Simulation summary

| crystal | space group | system | method | volume per atom [Å3/atom] | lab value |
|---|---|---|---|---|---|
| AgGaS2 | P3m1 | +1.5% uniaxial strain along [11-20] | PET-OMat-S (machine-learned potential) | 19.6 | unstrained AgGaS2 (I-42d): volume 21.15 Å³/atom (diffraction) |
| CoNi3SiGe | P-6m2 | - | rSCAN | 11.0 | - |
| Ir4CuAl3 | Pmmm | at 1.5 GPa | DFT-r2SCAN | 13.2 | - |
| cinnabar-type mercuric telluride | - | - | DFT-PBEsol | 30.0 | HgTe (F-43m): volume 34.01 Å³/atom (diffraction) |
| wurtzite-stannite MgCu2SiSe4 | - | - | MACE-MPA-0 (machine-learned potential) | 22.6 | volume 21.98 Å³/atom (293 K, diffraction) |
| Nb3MoRu2 | P4/mmm | +1.5% uniaxial strain along [001] | DFT-r2SCAN | 16.2 | - |
| PtGe2O4 | P21/c | - | DFT (LDA) | 11.6 | - |
| TiWMn4 | P-3m1 | - | DFT-PBEsol | 12.1 | - |